First-principles data

formula, symmetry, case, method, theoretical energy band gap [eV], measured
Sn₂GeC, I2₁2₁2₁, -, PBE+D3, 0.00, -
GaSbBN3, P3m1, -, mBJ, 0.00, -
boron phosphide (BP), P6₃/mmc, +0.5% [11̄00] uniaxial strain, rev-vdW-DF2, 0.00, unstrained BP (F-43m): band gap = 2.0 eV (300 K)
HfGeSi₄N₈, I4̄, under biaxial strain of -4.5% in the (001) plane, PBE, 2.50, -
barium arsenide (BaAs₂), P6/mmm, fixed BaSi₂ cell, PBEsol, 0.00, -
Mo₂GaC MAX phase, -, under biaxial strain of +0.75% in the (0001) plane, WC, 0.00, "unstrained Mo2GaC (MAX phase, P63/mmc): band gap = 0 eV (a metal, no gap)"
PZT 50/50 (Pb₂ZrTiO₆), P4mm, under biaxial strain of -3% in the (100) plane, HSEsol, 3.17, -
shandite Co₃InSnS₂, -, under biaxial strain of +3% in the (112̄0) plane, GW (G0W0@PBE), 0.48, -